Simulation summary

Task: estimate the DFT-PBEsol result for MgZnSe2 in P3m1 (remark: without LO-TO splitting).
Answer: highest optical phonon frequency at Γ 292 cm-1

Task: estimate the PET-MAD-S 1.6 (machine-learned potential) result for YB6 (yttrium hexaboride) in #221 (remark: without LO-TO splitting).
Answer: highest optical phonon frequency at Γ 1376 cm-1

Task: estimate the PET-OMat-S (machine-learned potential) result for Sn4GeSi3 in R3m (remark: without LO-TO splitting).
Answer: highest optical phonon frequency at Γ 433 cm-1

Task: estimate the DFT-r2SCAN result for CO2 (carbon dioxide) in #180 (remark: without LO-TO splitting).
Answer: highest optical phonon frequency at Γ 1261 cm-1
In experiments on CO2 (alpha-CO2 (cubic), Pa-3), the highest zone-centre phonon is 2344 cm⁻¹ (film, 65 K, infrared transmission spectroscopy).

Q: What does DFT-PBE give for ordered ZrSi0.5Ge0.5 in #47 (lattice parameters set to Ti2SiGe values) (remark: without LO-TO splitting)?
A: The highest optical phonon frequency at Γ is 411 cm-1.

Task: estimate the PET-OMat-S (machine-learned potential) result for B2 TiRu in Pm-3m (at 3 GPa) (remark: without LO-TO splitting).
Answer: highest optical phonon frequency at Γ 222 cm-1

Task: estimate the DFT (LDA) result for sinoite (disilicon dinitride oxide) (uniaxially strained by +1% along [100]) (remark: without LO-TO splitting).
Answer: highest optical phonon frequency at Γ 1064 cm-1

Task: estimate the DFT-PBE result for cubic perovskite potassium trifluoronickelate (remark: not the ground state; without LO-TO splitting).
Answer: highest optical phonon frequency at Γ 371 cm-1
When KNiF3 (Pm-3m) is measured, the highest zone-centre phonon is 448 cm⁻¹ (at room temperature, by infrared reflectivity).

Task: estimate the PET-OMat-S (machine-learned potential) result for HfCrN2 in #123 (remark: without LO-TO splitting).
Answer: highest optical phonon frequency at Γ 515 cm-1

Q: What does DFT (LDA) give for δ-tungsten monocarbide (-3% (0001) biaxial strain) (remark: without LO-TO splitting)?
A: The highest optical phonon frequency at Γ is 666 cm-1.

Task: estimate the DFT-PBEsol result for CsCl-type YCu (remark: without LO-TO splitting).
Answer: highest optical phonon frequency at Γ 149 cm-1

Task: estimate the PET-MAD-S 1.6 (machine-learned potential) result for ordered W0.75Mo0.25O3 in #38 (remark: without LO-TO splitting).
Answer: highest optical phonon frequency at Γ 1022 cm-1